First-principles data

compound & space group & theory & remark & volume [Å³/atom] & observed \\
\hline
orthorhombic PtNiPdSi$_2$ & Pmc2$_1$ & PET-OMat-S (machine-learned potential) & - & 13.6 & - \\
ScZr2NbC4 & Imma & DFT-r2SCAN & - & 12.4 & - \\
tetragonal ordered SrS$_{0.2}$Se$_{0.8}$ & I4/mmm & r2SCAN+SOC & - & 30.2 & - \\
orthorhombic MoTa$_2$N$_3$ & Pmc2$_1$ & DFT-r2SCAN & - & 11.2 & - \\
Cr12Sn3Si & Fm-3 & DFT-PBEsol & - & 12.8 & - \\
tetragonal Ni$_2$KSe$_2$ & I4/mmm & DFT-HSE06 & doubtful: it relaxed to a cell whose proportions differ from the given one's by over 8% & 20.6 & volume = 20.49 Å³/atom (300 K, diffraction) \\
triclinic Al$_4$In$_4$AsP$_5$Sb$_2$ & P1 & DFT-PBEsol & - & 25.0 & - \\
orthorhombic FeSbTe & Pnma & HISS & not the ground state; doubtful: it relaxed to a cell whose proportions differ from the given one's by over 8% & 30.1 & - \\
rhombohedral uranyl fluoride & R$\bar{3}$m & CHGNet 0.3.0+D3(BJ) (machine-learned potential) & - & 16.2 & volume = 16.03 Å³/atom (diffraction) \\
monoclinic TlAsP$_2$Se$_6$ & P2$_1$ & MACE-MPA-0 (machine-learned potential) & - & 30.5 & - \\
orthorhombic Ga$_3$AlAu$_2$Cu$_2$Zr$_4$ & Cmm2 & DFT-r2SCAN & - & 19.2 & - \\
trigonal RuCrMo$_2$N$_4$ & P$\bar{3}$m1 & MACE-MPA-0 (machine-learned potential) & - & 9.5 & - \\
orthorhombic Cu$_2$CoZr & Fmmm & EAM (force field) & doubtful: it relaxed to a cell whose proportions differ from the given one's by over 8% & 13.5 & - \\
Cs2Rb2Ag2PAs & Pm & DFT-HSE06 & - & 34.8 & - \\
LaVO4 & I41/a & MACE-MPA-0 (machine-learned potential) & - & 13.8 & LaVO4 (P21/c): volume = 13.90 Å³/atom (293 K, diffraction) \\
orthorhombic NiNbSi & Pnma & DFT-PBEsol & - & 13.2 & - \\
tetragonal Rh$_8$Ti & I4/mmm & DFT-PBEsol & - & 13.6 & - \\
tetragonal CoMo$_4$Nb$_5$ & P4/mmm & DFT-r2SCAN & - & 16.2 & - \\
orthorhombic Lu$_2$S$_2$Te & Immm & DFT-HSE06 & - & 28.5 & - \\
monoclinic ordered HgSe$_{0.5}$S$_{0.5}$ & Cm & MACE-MPA-0 (machine-learned potential) & - & 29.1 & - \\
Ga4TeS3 & Cm & r2SCAN+D3(BJ) & - & 24.1 & - \\
orthorhombic LiSi$_2$As$_3$ & Imm2 & DFT-r2SCAN & - & 21.5 & - \\
tetragonal IrTiO$_4$ & I4$_1$md & SevenNet-0 (machine-learned potential) & - & 11.0 & - \\
trigonal V$_2$FeBaNa$_2$O$_8$ & P$\bar{3}$m1 & MACE-MPA-0 (machine-learned potential) & - & 14.5 & volume = 13.65 Å³/atom (293 K, diffraction) \\